DFT-PBEsol gives Al3N2P [I-4m2] (fixed Ga3N2P cell) a lowest optical phonon at the zone centre (negative if imaginary) of 174.9 cm⁻¹.

hybrid DFT (HSE06) gives Mo4W3Ta [Pmmm] (+1.5% biaxial (100) strain at constant perpendicular cell length) a lowest optical phonon at the zone centre (negative if imaginary) of 99.63 cm⁻¹.

PET-OMAD-S+D3(BJ) (machine-learned potential) gives rhombohedral tungsten disulfide ([1-100]–[11-20] shear strain: +1.5%) a lowest optical phonon at the zone centre (negative if imaginary) of 288.7 cm⁻¹, a mean lattice thermal conductivity at 300 K of 122.9 W/(m K), a lattice thermal conductivity across the c axis at 300 K of 181.1 W/(m K), a lattice thermal conductivity along the c axis at 300 K of 6.593 W/(m K) and a mean lattice thermal conductivity at 300 K with a single isotope of each element of 159.0 W/(m K). Experimentally, unstrained WS2 (P63/mmc) has a thermal conductivity of 53 W/(m K) (bilayer), a thermal conductivity of 124 W/(m K) (in the basal plane, 295 K) and a thermal conductivity of 2.9 W/(m K) (along c, 295 K, frequency-domain thermoreflectance).

rVV10 gives GeBi2Te4 [R-3m] (at 1.5 GPa) a lowest optical phonon at the zone centre (negative if imaginary) of 32.55 cm⁻¹.

DFT (r2SCAN) gives SrZnW2O8 [I-4] a lowest optical phonon at the zone centre (negative if imaginary) of -87.19 cm⁻¹, a mean electronic relative permittivity of 4.000, a long-wavelength refractive index (mean over directions) of 2.000 and a birefringence (extraordinary less ordinary index) of 0.001.

DFT (r2SCAN) predicts that L12 PtFe3 has a lowest optical phonon at the zone centre (negative if imaginary) of 117.1 cm⁻¹.

DFT-PBEsol predicts that ordered ZnS0.25Se0.75 [P-43m] has a lowest optical phonon at the zone centre (negative if imaginary) of 67.02 cm⁻¹, a mean lattice thermal conductivity at 300 K of 16.85 W/(m K) and a mean lattice thermal conductivity at 300 K with a single isotope of each element of 17.51 W/(m K).

MACE-MPA-0 (machine-learned potential) predicts that AgZrMg4 [P4/mmm] has a lowest optical phonon at the zone centre (negative if imaginary) of 64.69 cm⁻¹.

HSE06+D3(BJ) gives 1T-zirconium ditelluride (uniaxially strained by +2% along [11-20]) a lowest optical phonon at the zone centre (negative if imaginary) of 108.8 cm⁻¹.

DFT (r2SCAN) gives LaCu2BiO2Se2 [P4mm] (+1.5% biaxial strain in the (100) plane) a lowest optical phonon at the zone centre (negative if imaginary) of 30.64 cm⁻¹.

DFT-PBEsol gives ordered PdIn0.5Al0.5 [P4/mmm] a lowest optical phonon at the zone centre (negative if imaginary) of 89.14 cm⁻¹.

DFT-PBEsol gives dipotassium ditelluride [Pbam] ((001)-plane biaxial strain: -2.4%) a lowest optical phonon at the zone centre (negative if imaginary) of 10.14 cm⁻¹.

DFT-PBEsol gives magnesium boron nitride [P6_3/mmc] ((0001)-plane biaxial strain: -1.5%) a lowest optical phonon at the zone centre (negative if imaginary) of 49.60 cm⁻¹.

hybrid DFT (HSE06) gives AlNaSe2 [C2/c] (+1.6% biaxial (001) strain at constant perpendicular cell length) a lowest optical phonon at the zone centre (negative if imaginary) of 53.88 cm⁻¹.

MACE-MPA-0 (machine-learned potential) gives MoSi5Ge6 [P3m1] a lowest optical phonon at the zone centre (negative if imaginary) of 12.84 cm⁻¹.

SOGGA gives rock-salt chromium monocarbide (+1.6% biaxial (110) strain at constant perpendicular cell length) a lowest optical phonon at the zone centre (negative if imaginary) of 462.3 cm⁻¹.

HISS predicts that Ti2SrC2 [I4/mmm] has a lowest optical phonon at the zone centre (negative if imaginary) of 28.81 cm⁻¹.

DFT (LDA) predicts that AlZnPdRh [P4mm] (under an applied pressure of 12 GPa) has a lowest optical phonon at the zone centre (negative if imaginary) of 145.6 cm⁻¹.

DFT (r2SCAN) predicts that Ba2SH2 [P-3m1] (at 3 GPa) has a lowest optical phonon at the zone centre (negative if imaginary) of 77.67 cm⁻¹, a mean electronic relative permittivity of 4.025, a long-wavelength refractive index (mean over directions) of 2.006 and a birefringence (extraordinary less ordinary index) of 0.008.

hybrid DFT (HSE06) gives MnMg4Se2Te3 [Imm2] (remark: not the ground state) a lowest optical phonon at the zone centre (negative if imaginary) of 39.73 cm⁻¹.

DFT (r2SCAN) gives Zn6S3Se2Te [P3m1] (+1.5% biaxial (0001) strain at constant perpendicular cell length) a lowest optical phonon at the zone centre (negative if imaginary) of 33.24 cm⁻¹.

hybrid DFT (HSE06) predicts that GaNbO4 [C2/m] (+1.5% biaxial strain in the (010) plane) has a lowest optical phonon at the zone centre (negative if imaginary) of 118.6 cm⁻¹.

DFT (r2SCAN) predicts that Al4Ga2AsSb5 [P3m1] has a lowest optical phonon at the zone centre (negative if imaginary) of 32.49 cm⁻¹.

DFT (r2SCAN) predicts that Co4CuTa [F-43m] has a lowest optical phonon at the zone centre (negative if imaginary) of 92.17 cm⁻¹.

DFT-PBEsol predicts that ordered Ge0.5Si0.5S2 [I-4] has a lowest optical phonon at the zone centre (negative if imaginary) of 102.1 cm⁻¹, a mean electronic relative permittivity of 5.866, a long-wavelength refractive index (mean over directions) of 2.422 and a birefringence (extraordinary less ordinary index) of 0.051.

Stillinger-Weber (force field) gives CdHg3Te4 [R3m] (at 0.5 GPa) a lowest optical phonon at the zone centre (negative if imaginary) of 27.25 cm⁻¹.

PET-MAD-S 1.6 (machine-learned potential) predicts that ZrHfP2S2 [Imm2] (fixed HfZrAs2S2 cell) has a lowest optical phonon at the zone centre (negative if imaginary) of 99.98 cm⁻¹.

DFT-PBEsol gives chalcopyrite zinc silicon nitride a lowest optical phonon at the zone centre (negative if imaginary) of 179.1 cm⁻¹, a mean electronic relative permittivity of 5.238, a long-wavelength refractive index (mean over directions) of 2.289 and a birefringence (extraordinary less ordinary index) of -0.032. In experiments on ZnSiN2 (Pna21), the refractive index is 2.179 (film, at 676.4 nm, in the basal plane, TE min guided mode, assumed to be n_x).

DFT-PBEsol predicts that Li2Pb [Cmcm] has a lowest optical phonon at the zone centre (negative if imaginary) of 28.71 cm⁻¹.

hybrid DFT (HSE06) predicts that Ta2W5 [I4/mmm] has a lowest optical phonon at the zone centre (negative if imaginary) of 73.26 cm⁻¹.

MACE-MPA-0 (machine-learned potential) predicts that ordered Na0.8Li0.2I [R-3m] has a lowest optical phonon at the zone centre (negative if imaginary) of 25.22 cm⁻¹.

hybrid DFT (HSE06) predicts that PdKRbC2 [P3m1] has a lowest optical phonon at the zone centre (negative if imaginary) of 44.10 cm⁻¹.